compound & space group & case & lab value & theory & remark & result \\
\hline
Sc3InO & R-3m & N substituting for O, 1 in 7 & - & DFT (r2SCAN) & - & density of states N(E) averaged over approximately E_F ± 0.4 eV 0.645 states/eV per atom \\
tetragonal MgGeP2 (magnesium germanium phosphide) & I-42d & bismuth substitutional on phosphorus, 12.5% Bi doping & undoped MgGeP2 (sphalerite, F-43m): band gap 2.0 eV & B3PW91 & - & calculated max. energy gap near E_F 2.142 eV; calculated energy gap between occupied and unoccupied states 2.142 eV \\
hexagonal MgSc2N & P63/mmc & - & - & BLYP & - & density of states N(E) averaged over approximately E_F ± 0.2 eV 1.042 states/eV per atom \\
monoclinic PbSn3SeS3 & Cm & - & - & SOGGA & - & conduction-band effective mass 0.20 m_e \\
monoclinic YWN3 & C2/m & - & - & DFT (PBEsol) & - & lowest Γ-point phonon frequency excluding acoustic modes (imaginary reported as negative) 86.96 cm⁻¹ \\
monoclinic HfSn2S4Se2 & C2/m & free-standing 2D crystal, 3-layer & - & PET-OMat-S+D3(BJ) (machine-learned potential) & - & energy of cleavage 0.36 J/m2 \\
orthorhombic TaO2I & Cmcm & free-standing 2D crystal, 2-layer & - & HSE12s & - & E_vac − E_CBM 4.66 eV \\
(101) tetragonal CaLaCo4P4 surface & P4/mmm & film 14.2 angstroms in thickness & - & DFT (r2SCAN) & - & average nearest-neighbor distance ⟨d_NN⟩ 2.331 Å; height difference between the highest and lowest nuclei in the film 13.41 Å; shortest nearest-neighbor distance 2.087 Å \\
Li3As & P63/mmc & (0001) surface, 11.7 Å film & - & hybrid DFT (HSE06) & - & ionization energy 3.30 eV \\
hexagonal BaPd5 & P6/mmm & - & - & HSE12 & - & density of states N(E) averaged over approximately E_F ± 0.4 eV 0.552 states/eV per atom \\
tetragonal AlPtNi12Cu2 & I4/mmm & - & - & MACE-MPA-0 (machine-learned potential) & - & transverse elastic wave velocity in the polycrystal 2.931 km s⁻¹; Debye temperature from elastic constants 432.5 K \\
tetragonal Yb2MnSe4 & I41/amd & bismuth substitutional on manganese, 1 in every 4 substituted & - & MS-B86bl & 4f moments left out & density of states N(E) averaged over approximately E_F ± 0.4 eV 0.221 states/eV per atom; spin polarization near the Fermi level -33.10 %; net spin magnetic moment per cell 14.65 Bohr magnetons; maximum local spin moment 4.326 Bohr magnetons \\
MgRuIn2 & Cmcm & Fe substituting for Ru, 1 in 6 & - & DFT (LDA) & - & density of states N(E) averaged over approximately E_F ± 0.4 eV 0.583 states/eV per atom; spin polarization near the Fermi level -11.81 %; net spin magnetic moment per cell 2.557 Bohr magnetons; maximum local spin moment 2.471 Bohr magnetons \\
triclinic Mn2V2O7 (manganese pyrovanadate) & P-1 & - & Mn2V2O7 (beta, monoclinic thortveitite-like, C2/m): band gap 1.75 eV (powder, UV-vis diffuse reflectance) & DFT (PBEsol) & - & calculated energy gap between occupied and unoccupied states 0.000 eV; calculated max. energy gap near E_F 0.302 eV \\
hexagonal Nb2Se3Te & P-6m2 & neutral tellurium on the selenium site (site 1 of 3), 36-atom supercell, elemental reference states & - & PET-OMAD-S (machine-learned potential) & doubtful: it includes the strain energy of another functional's geometry & E_f 0.55 eV \\
monoclinic TlIn3Ga4C6 & Pm & - & - & PET-MAD-S 1.6 (machine-learned potential) & - & maximum zone-centre vibrational frequency of the computational cell 684.8 cm⁻¹ \\
(010) monoclinic Y6BiSe5 surface & C2/m & film 12.3 angstroms in thickness & - & hybrid DFT (HSE06) & doubtful: it includes the strain energy of another functional's geometry & specific surface energy 0.85 J/m2 \\
HgZn7SeTe7 & Pm & Bi substituting for Te (site 3 of 7), 1 in 14 & - & DFT (LDA) & doubtful: it includes the strain energy of another functional's geometry & substitution energy 1.49 eV \\
monoclinic Pd6SnBi2 & Cm & antimony substitutional on tin, 1 in every 4 substituted & - & r²SCAN+D3(BJ) & doubtful & substitution energy 0.39 eV \\
monoclinic In2Al2AsSb3 & Pm & gallium substitutional on indium (next to 4 Sb), 1 in every 8 substituted & - & DFT (r2SCAN) & - & lattice constant a 7.186 Å; lattice parameter b 4.371 Å; lattice parameter c 7.614 Å; average nearest-neighbor distance at the 4-coordinate dopant site 2.638 Å; volume change per atom -1.245 % \\
tetragonal ZnO (zinc oxide) & I4/m & (110)-oriented surface, film 11.6 angstroms in thickness & - & DFT (PBEsol) & - & specific surface energy 0.52 J/m2 \\
monoclinic Mg2ZnAl3Sb3Te3 & Cm & - & - & DFT (PBEsol) & - & polycrystalline P-wave velocity 4.153 km s⁻¹; transverse elastic wave velocity in the polycrystal 2.197 km s⁻¹; Debye temperature from elastic constants 234.3 K \\
rhombohedral Sn2GeSi3N8 & R3m & cerium substitutional on tin (4-fold site), 1 in every 4 substituted & - & hybrid DFT (HSE06) & doubtful: it includes the strain energy of another functional's geometry & substitution energy -2.17 eV \\
cubic W3Sn & Pm-3n & - & - & rSCAN & - & density of states N(E) averaged over approximately E_F ± 0.4 eV 0.503 states/eV per atom \\
tetragonal Rb2KMnF6 & I4/m & sulfur substitutional on fluorine (4-fold site), 1 in every 18 substituted & - & DFT (PBEsol) & - & net spin magnetic moment per cell 11 Bohr magnetons; maximum local spin moment 3.320 Bohr magnetons \\
trigonal HfTi2Te6 & P-31m & - & - & r²SCAN+D3(BJ) & - & density of states N(E) averaged over approximately E_F ± 0.4 eV 0.443 states/eV per atom; mixing energy relative to TiTe2 and HfTe2 in the P-3m1 structure 10.17 meV per atom \\
Zn4Ga5Al2 & C2/m & - & - & DFT (PBEsol) & - & E_form 0.05 eV/atom \\
(100) tetragonal InAl4N5 surface & I-4 & film 14.2 angstroms in thickness & Al0.8In0.2N (alloy, P63mc): band gap 4.44 eV (film, in the basal plane, 300 K, spectroscopic ellipsometry) & DFT (LDA) & - & calculated band-gap energy 0.90 eV \\
InAl3PAs3 & R3m & (11-20) surface, 6.1 Å film & - & DFT (r2SCAN) & - & ionization energy 5.61 eV \\
trigonal RbFeS2O8 & P-3 & neutral oxygen vacancy (2-fold site), 36 atoms per supercell & - & DFT (PBEsol) & not the ground state & net spin magnetic moment per cell 15 Bohr magnetons; maximum local spin moment 3.893 Bohr magnetons \\
monoclinic NaZr2TiF11 & C2/m & neutral oxygen at an interstitial site, 30-atom supercell, elemental reference states & - & SevenNet-0 (machine-learned potential) & - & E_f -4.44 eV \\
tetragonal NbRuPt2 & P4/mmm & copper substitutional on platinum, 12.5% Cu doping & - & DFT (r2SCAN) & - & lattice constant a 3.844 Å; lattice parameter c 4.052 Å; average nearest-neighbor distance at the 12-coordinate dopant site 2.737 Å; volume change per atom -1.146 % \\